Simulation summary

Compound; Symmetry; System; Theory; Remark; Result; measured
Ba3LaO4; No. 31; (110) face, 11.5 Å slab; DFT (LDA); -; density of states within about 0.2 eV of the Fermi level 0.380 states/eV per atom; -
SrPd3Ga; No. 129; -; MACE-MPA-0 (machine-learned potential); -; bulk modulus 78 GPa; -
Hf2TaRh3Zn6; No. 35; -; DFT (LDA); doubtful: it includes the strain energy of another functional's geometry; energy of formation -0.35 eV per atom; -
Rb2Te5; No. 12; (110) face, 13.5 Å slab; DFT (PBEsol); -; electron affinity 3.02 eV; -
TaMoSi; -; (010) thin film, t_film ≈ 12 Å, surface ∥ parent {100}_tet, V replacing the outermost Ta; DFT (PBEsol); -; "mean distance to the nearest neighbour 2.495 Å; height between the outermost atoms 10.25 Å; distance from a replaced site to the nearest atom of the rest of the film 2.366 Å"; -
Rh3Ga; No. 221; (111) face, 10.9 Å slab; r2SCAN+SOC; -; surface energy 1.65 J/m²; -
VOF; No. 92; neutral fluorine vacancy, 24 atoms per supercell; DFT (PBEsol); -; "density of states within about 0.4 eV of the Fermi level 0.654 states/eV per atom; spin polarisation near the Fermi level 98.13 %; net spin moment of the cell 17 μB; largest spin moment on one atom 1.680 μB"; -
In4NP3; No. 156; neutral phosphorus vacancy (site 3 of 3), 32-atom host supercell, chemical potentials taken from the elemental phases; PBEsol+D3(BJ); doubtful: it includes the strain energy of another functional's geometry; defect formation energy 2.14 eV; -
ordered Ga0.4Al0.6N; No. 12; carbon substituting for nitrogen (site 2 of 3), substituted fraction x = 1/20; mBJ; -; "computed widest gap near the Fermi level 2.617 eV; computed gap between filled and empty levels 0.365 eV"; Ga0.4Al0.6N (alloy, wurtzite, P63mc): band gap = 4.72 eV (film, 295 K, optical transmission)
Ba3Sc2O7; No. 139; neutral barium self-interstitial, 24-atom host supercell, chemical potentials taken from the elemental phases; DFT (LDA); doubtful: it includes the strain energy of another functional's geometry; defect formation energy -3.75 eV; -
Ag2Se; No. 62; (010) face, 7.2 Å slab; r2SCAN+D3(BJ)-ATM; -; ionization potential 5.02 eV; -
CaPdBN; No. 129; barium substituting for calcium, substituted fraction x = 1/16; rVV10; -; computed gap between filled and empty levels 0.000 eV; -
Au5Ag6Cu; No. 71; neutral gold vacancy (site 3 of 3), 36 atoms per supercell; DFT (PBEsol); -; density of states within about 0.4 eV of the Fermi level 0.273 states/eV per atom; -
NbRh; No. 51; (100) face, 20.4 Å slab; hybrid DFT (HSE06); -; work function 4.26 eV; -
LaCu2O4; No. 88; neutral lanthanum vacancy, 28 atoms per supercell; DFT (LDA); -; "density of states within about 0.4 eV of the Fermi level 0.332 states/eV per atom; net spin moment of the cell 0.000 μB; largest spin moment on one atom 0.000 μB"; -
β-OsP4; -; (001) face, 4.7 Å slab; optB88-vdW; -; work function 5.10 eV; -
NbMn4P2; No. 136; (001) face, 3.6 Å slab; r2SCAN+rVV10; -; density of states within about 0.4 eV of the Fermi level 1.122 states/eV per atom; -
Zn4SeTe2S; Cm; -; DFT (r2SCAN); -; volume 24.5 Å³ per atom; -
Cd2ZnS2Te; No. 44; (100) face, 4.1 Å slab; r2SCAN+D4; -; surface energy 0.38 J/m²; -
ordered Ga0.75Al0.25P0.625As0.375; No. 6; neutral phosphorus self-interstitial, 32-atom host supercell, chemical potentials taken from the elemental phases; DFT (PBEsol); -; defect formation energy 2.62 eV; -
CaMgSb2; Pmmn; (100) surface, 6.5 Å film; r2SCAN+D3(BJ); doubtful: it includes the strain energy of another functional's geometry; surface energy 1.00 J/m²; -
Ir4Co5; I4/mmm; -; optPBE-vdW; -; net moment 0.75 μB per atom; -
Sc5As4S; No. 87; (110) face, 12.0 Å slab; DFT (LDA); doubtful: it includes the strain energy of another functional's geometry; surface energy 1.33 J/m²; -
K3Sb2; C2/c; (110) surface, 19.3 Å film; DFT (PBEsol); -; work function 1.92 eV; -